[GGA-PBEsol] SnMgSe2 (space group R-3m, no. 166) (remark: without LO-TO splitting): highest zone-center phonon = 226 cm-1
[GFN1-xTB (tight binding)] ordered Si0.5Ge0.5 (space group P4322, no. 95), [001] axis strained uniaxially by +1.2%: energy relative to the unstrained cell = 0.842 meV/atom, uniaxial stress, positive in tension = 0.984 GPa
[r2SCAN meta-GGA] β-gallia (space group C2/m, no. 12), P = 10 GPa (remark: without LO-TO splitting): highest zone-center phonon = 804 cm-1 [expt.: Ga2O3 (monoclinic beta, C2/m) at ambient pressure: highest zone-centre phonon = 766.7 cm⁻¹ (single crystal, 300 K, Raman scattering)]
[HSE06 hybrid DFT] TaBiBa2O6 (space group R-3, no. 148): computed smallest direct gap = 3.646 eV [expt.: TaBiBa2O6 (R-3): band gap = 3.2 eV (film, 40 nm, optical absorption)]
[r2SCAN meta-GGA] In2Zn3Se6 (space group R3, no. 146): formation energy = -0.8 eV/atom
[HSE06 hybrid DFT] ordered Cs0.75Rb1.25Te (space group Pm, no. 6): volume = 50 Å³/atom
[HISS+SOC] SrCaAuGa (space group R3m), on the lattice of SrCaRhGa: density of states within about 0.2 eV of the Fermi level = 0.602 states/eV per atom, mean Fermi velocity = 4.986 10⁵ m/s
[HSE06 hybrid DFT] lithia (space group Pnma, no. 62), +2.4% (001) biaxial strain, out-of-plane dimension fixed: computed smallest direct gap = 7.105 eV
[evGW@r2SCAN] ordered Rb2Se0.5Te0.5 (space group P4/mmm, no. 123), with the lattice vectors of K4SeTe: computed smallest direct gap = 4.224 eV
[HSE06 hybrid DFT] MoAl2 (space group Cmmm): volume = 15 Å³/atom
[GGA-PBEsol] 4H-zinc(II) sulfide (space group P63mc, no. 186), [11-20] axis strained uniaxially by +1.2%: energy relative to the unstrained cell = 0.803 meV/atom, uniaxial stress, positive in tension = 1.114 GPa
[DFT-LDA] SnCuLiMgS4 (space group I-4, no. 82), (001) in-plane biaxial strain of +3%: energy relative to the unstrained cell = 6.228 meV/atom, mean in-plane stress, positive in tension = 1.637 GPa